[LDA] B2 cobalt monosilicide, under uniaxial strain of -0.5% in the [001] direction: cell volume per atom = 10 Å^3/atom
[GFN1-xTB (tight binding)] In4P2AsSb [I-4]: cell volume per atom = 29 Å^3/atom
[MACE-MPA-0 (machine-learned potential)] monoclinic ordered Cs0.5Rb2.5Au2I [C2, monoclinic]: cell volume per atom = 47 Å^3/atom
[optB88-vdW] tetragonal lanthanum oxide bromide (LaOBr) [P4/nmm, tetragonal]: cell volume per atom = 22 Å^3/atom [experimental value: volume 21.07 Å³/atom (diffraction)]
[r2SCAN] A15 Mo3Sn: cell volume per atom = 17 Å^3/atom
[PBEsol] trigonal YScAlN3 [P3m1, trigonal], under uniaxial strain of +1.6% in the [1-100] direction: cell volume per atom = 11 Å^3/atom
[r2SCAN] trigonal ScAl2N3 [P3m1, trigonal], P = 12 GPa: cell volume per atom = 11 Å^3/atom
[PBEsol] monoclinic ordered Ge0.125Si0.875 [Cm, monoclinic]: cell volume per atom = 20 Å^3/atom